Computed values

| compound | space group | system | theory | result | measured |
|---|---|---|---|---|---|
| rhombohedral YSc₅AlN₇ | #160 | - | DFT-HSE06 | computed minimum direct band gap 2.061 eV | - |
| cubic K₃NaNb₄O₁₂ | #229 | - | DD-PBE0 | computed minimum direct band gap 2.848 eV | - |
| triclinic C₁₀H₃Br₂Cl₂IN₂ | #1 | - | DFT (LDA) | computed minimum direct band gap 3.029 eV | - |
| trigonal GaAl₅P₅As | #156 | - | DFT-HSE06 | computed minimum direct band gap 2.737 eV; directionally averaged hole effective mass (harmonic mean) 0.383 m0 | - |
| monoclinic C₈H₈I₄ | #14 | on the lattice of C8H8Br4 | PBEsol+D3 | computed minimum direct band gap 2.548 eV | - |
| C18H12N4 | P-1 | +3% biaxial strain in the (001) plane, other dimensions held | DD-r2SCANH | computed minimum direct band gap 3.441 eV | - |
| Ge2Bi2Se5 | Cm | - | DFT-HSE06 | computed minimum direct band gap 0.776 eV | - |
| monoclinic potassium tetrachloroplumbate(II) | #12 | +0.8% biaxial strain in the (001) plane | DFT-HSE06 | computed minimum direct band gap 4.448 eV; energy difference ΔE with respect to the unstrained lattice 0.091 meV atom⁻¹; average in-plane stress (tensile positive) 0.213 GPa | - |
| monoclinic C₄H₉PO₄S | #7 | +1% uniaxial strain along [001] | r2SCAN0 | computed minimum direct band gap 6.420 eV | - |
| tetragonal lanthanum tantalate | #115 | - | WC | computed minimum direct band gap 2.625 eV | - |
| C2As2Te3 | Pnma | - | r2SCAN+rVV10 | computed minimum direct band gap 0.486 eV | - |
| scheelite-type calcium molybdate | #88 | -1% biaxial strain in the (001) plane | DFT (LDA) | computed minimum direct band gap 3.330 eV | unstrained CaMoO4 (tetragonal scheelite, I41/a): band gap = 4.5 eV (single crystal, optical absorption) |